Task: estimate the DFT-HSE06 result for the wurtzite lithium chloride (10-10) surface (13.6 Å thick).
Answer: E_vac − E_CBM 1.43 eV

Task: estimate the HSE06@PBE result for the Mg3Zn3SSe5 (010) surface [Cm, no. 8] (18.5 Å thick).
Answer: ionization energy 6.63 eV

Task: estimate the DFT-HSE06 result for aluminum at the germanium position (AlGe) (site 2 of 2) in 4H-germanium carbide (-2% biaxial strain in the (0001) plane, 1/16 doping).
Answer: calculated largest energy gap near the Fermi level 2.546 eV and calculated HOMO-LUMO gap 0.000 eV

Task: estimate the PET-MAD-S 1.6 (machine-learned potential) result for MgCdZn2S4 [P3m1].
Answer: G_VRH 23.10 GPa, Young's modulus (Voigt–Reuss–Hill average) 61.97 GPa, elastic constant C11 95.76 GPa, elastic constant C12 50.34 GPa, elastic constant C13 43.98 GPa and elastic constant C33 118.8 GPa

Q: What does DFT-PBE give for the NiAg2Al3 (110) surface [P4/mmm, no. 123] (8.4 Å thick)?
A: The N(E) within ~0.2 eV of E_F is 0.357 states/eV per atom.

Q: What does DFT-PBE give for the (101) surface plane of Zr2Si (dizirconium silicide) [I4/mcm, no. 140] (4.1 Å thick)?
A: The electron work function is 3.44 eV.

Q: What does DFT-PBEsol give for Ga3PAs2 [P3m1, no. 156]?
A: The cell parameter a is 3.949 Å, the unit-cell edge length c is 9.672 Å, the crystallographic density D_x is 4.957 g/cm³, the avg. NN distance r_NN is 2.400 Å and the smallest interatomic separation is 2.358 Å.

Task: estimate the PBE+D3(BJ) result for an isolated sheet of ordered Cd0.75Zn0.25Cl2 [C2/m, no. 12] (1-layer-thick film).
Answer: E_vac − E_CBM 3.93 eV

Q: What does PET-OMat-S (machine-learned potential) give for TiNbGe4 [F222, no. 22] (remark: without LO-TO splitting)?
A: The top zone-centre optical mode is 283 cm⁻¹.

Q: What does DFT-PBEsol give for gold at the lithium position (AuLi) in LiAl (lithium aluminide) [I4_1/amd, no. 141] (-0.75% biaxial strain in the (001) plane, 1/16 doping)?
A: The substitutional energy is -0.43 eV.

Q: What does HSE06@PBE give for a neutral oxygen-site vacancy (VO) in In2MoO6 [P-31m, no. 162] (27 atoms per supercell)?
A: The calculated largest energy gap near the Fermi level is 2.335 eV and the calculated HOMO-LUMO gap is 2.335 eV.

Task: estimate the DFT-PBEsol result for Cu3Al2InO6 [C2/m, no. 12].
Answer: conduction-band effective mass 0.60 m0

Q: What does DFT-PBEsol give for palladium at the cobalt position (PdCo) in ScZrCo4 [F-43m, no. 216] (1 out of 16)?
A: The substitutional energy is -0.09 eV.

Task: estimate the HSE06@PBE result for tin at the bismuth position (SnBi) (site 3 of 3) in Bi3AlO6 [R3, no. 146] (1 out of 9).
Answer: calculated largest energy gap near the Fermi level 1.329 eV, calculated HOMO-LUMO gap 0.985 eV, total spin moment per cell 1 μ_B and maximum spin magnetic moment on a single atom 0.194 μ_B

Task: estimate the GLLB-SC result for a sheet of 1T-HfS2 [P-3m1] (1 layer).
Answer: conduction-band effective mass 0.45 m0

Task: estimate the DFT-PBE result for the Ti4Al2CN (10-10) surface [P-3m1, no. 164] (10.5 Å thick).
Answer: avg. NN distance r_NN 2.244 Å, film thickness t from the outermost nuclear positions 9.280 Å and smallest interatomic separation 2.019 Å

Q: What does SevenNet-l3i5 (machine-learned potential) give for PbSn4Se5 [I4/mmm, no. 139]?
A: The enthalpy of formation is -0.46 eV atom⁻¹.

Q: What does DFT (LDA) give for the (11-20) surface of KCaCO3F [P-6m2] (12.9 Å film) (remark: doubtful: it includes the strain energy of another functional's geometry)?
A: The specific surface energy is 0.56 J m-2.

Q: What does DFT-r2SCAN give for neutral antisite thallium on the chromium sublattice (TlCr) in Cr2Tl [I4/mmm, no. 139] (in the thallium-rich limit, using a cell of 27 atoms)?
A: The energy of formation is 3.65 eV.

Task: estimate the DFT-PBE result for an isolated sheet of ordered W0.5Mo0.5S2 [Cm, no. 8] (1-layer-thick film).
Answer: ionization energy 5.81 eV

Q: What does GFN1-xTB (tight binding) give for alpha-tin?
A: The G_VRH is 16.85 GPa, the Young's modulus (Voigt–Reuss–Hill average) is 46.13 GPa, the elastic constant C11 is 74.50 GPa, the elastic constant C12 is 50.94 GPa, the elastic constant C44 is 21.41 GPa and the ν_VRH is 0.369.
When Sn (Fd-3m) is measured, the C11 is 69 GPa (semiconducting form), the C12 is 29 GPa (diamond) and the C44 is 36.2 GPa (gray tin, 300 K). When Sn (I41/amd) is measured, the shear modulus is 20 GPa and the Poisson's ratio is 0.36. When Sn (β, I41/amd) is measured, the Young's modulus is 49.9 GPa (293 K).

Q: What does PBE+D3(BJ) give for an isolated sheet of ZrTe2 (zirconium ditelluride) [P-3m1, no. 164] (5L)?
A: The N(E) within ~0.2 eV of E_F is 0.336 states/eV per atom.

Q: What does PET-MAD-S 1.6 (machine-learned potential) give for the half-Heusler yttrium platinum antimonide (110) surface (4.6 Å thick)?
A: The specific surface energy is 1.16 J m-2.

Q: What does DFT-PBEsol give for a (111) thin film of Ag3Zn (ca. 9 Å thick, outermost silver exchanged for platinum) (remark: doubtful)?
A: The N(E) within ~0.2 eV of E_F is 0.356 states/eV per atom.

Q: What does DFT (LDA) give for CoAg [R-3m, no. 166]?
A: The N(E) within ~0.2 eV of E_F is 1.276 states/eV per atom, the Fermi-surface average of v_F is 2.906 10⁵ m/s, the spin polarization near the Fermi level is -76.34 % and the maximum spin magnetic moment on a single atom is 1.722 μ_B.

Q: What does DFT-r2SCAN give for B2PN [Cm] (remark: doubtful: it includes the strain energy of another functional's geometry)?
A: The mixing energy relative to BN and BP in the P63mc structure is 430.5 meV/atom.

Q: What does PET-OMAD-S (machine-learned potential) give for Ga2AlPAs2 [Imm2, no. 44]?
A: The volume per atom is 21.9 Å^3/atom.

Task: estimate the MACE-MPA-0 (machine-learned potential) result for PdNiGe2 [Pmn2_1, no. 31].
Answer: volume per atom 15.2 Å^3/atom

Q: What does PET-OMAD-S (machine-learned potential) give for HgMgZn4S4Se2 [Cm, no. 8]?
A: The volume per atom is 21.7 Å^3/atom.

Task: estimate the PET-OMat-S (machine-learned potential) result for the C40 tantalum disilicide (0001) surface (4.4 Å thick).
Answer: specific surface energy 1.96 J m-2

Task: estimate the DFT-r2SCAN result for tin at the indium position (SnIn) (site 1 of 2) in ZnIn2S4 (zinc indium sulfide) [I-4, no. 82] (dopant: Sn, 10%).
Answer: cell parameter a 5.520 Å, unit-cell edge length c 11.21 Å, average distance from the dopant site to its 4 nearest neighbors 2.588 Å and volume change per atom 0.956 %

Q: What does MACE-MPA-0 (machine-learned potential) give for the (11-20) surface of NiAuCu2In2 [P3m1] (6.6 Å film)?
A: The specific surface energy is 0.77 J m-2.